DFT results

| Formula | Space group | Case | Method | Remark | Result | lab value |
|---|---|---|---|---|---|---|
| Li2Pd3Pt9Cd2 | Fmm2, orthorhombic | - | DFT (PBEsol) | - | density 16.18 g/cm³; mean distance to the nearest neighbour 2.708 Å; lattice constant a 7.822 Å; lattice constant b 7.845 Å; lattice constant c 15.48 Å; mean distance from Pt to its 12 nearest neighbours 2.759 Å | - |
| 1T-TiTe2 | P-3m1 | sheet, 4 layers | DFT (PBE) | - | computed band gap 0.0 eV | bulk TiTe2 (P-3m1): band gap = 0 eV (metallic, no gap) |
| (10-10) Pd2In3 surface | P-3m1, trigonal | film 12.0 angstroms in thickness | PET-MAD-S 1.6 (machine-learned potential) | - | surface energy 1.2 J/m2 | - |
| CsRbGa2S4 | C2, monoclinic | - | PET-OMat-S (machine-learned potential) | - | volume 32 Å³/atom | - |
| Si2CSn | Cm, monoclinic | - | DFT (r2SCAN) | - | formation energy 0.3 eV/atom | - |
| VSnO4 | Cmmm, orthorhombic | - | PET-OMat-S (machine-learned potential) | - | volume 11 Å³/atom | - |
| (001) beta-MnB surface | - | film 6.2 angstroms in thickness | SevenNet-0 (machine-learned potential) | - | surface energy 2.7 J/m2 | - |
| (010) NbTiO4 surface | Cmmm, orthorhombic | film 3.4 angstroms in thickness | DFT (PBE) | - | mean distance to the nearest neighbour 1.953 Å; distance between the film's outermost nuclei 2.551 Å; shortest distance between two atoms 1.942 Å | - |
| ordered GaTe0.5Se0.5 | P3m1, trigonal | - | PBE+D3(BJ) | - | volume 27 Å³/atom | - |
| ordered Ta0.5Nb0.5N | - | thin film exposing the (10-10) face, about 10 Å thick, with phosphorus in place of the outermost nitrogen | DFT (PBEsol) | - | density of states within about 0.2 eV of the Fermi level 0.466 states/eV per atom | - |
| BiSbSe3 | R3m, rhombohedral | nanosheet, 2L | PBE+D3(BJ) | doubtful | ionization energy 5.4 eV | - |
| (010) Ga3AlP2As2 surface | Cm, monoclinic | film 7.9 angstroms in thickness | HSE06@PBE | - | computed band gap 1.8 eV | - |
| ordered Sc0.5Al0.5N | C2/m, monoclinic | - | DFT (PBEsol) | - | highest zone-centre vibration of the computed cell 710.8 cm⁻¹ | - |
| ordered Ta0.375Nb0.625 | Pmmm, orthorhombic | - | DFT (r2SCAN) | - | density of states within about 0.4 eV of the Fermi level 1.349 states/eV per atom | - |
| ordered InSe0.5S0.5 | R3m, rhombohedral | - | GW (G0W0 from PBE) | - | computed band gap 1.0 eV | - |
| PdNb2S6 | - | neutral Nb vacancy in a sheet, 27-atom cell | DFT (PBEsol) | - | work function 5.2 eV | - |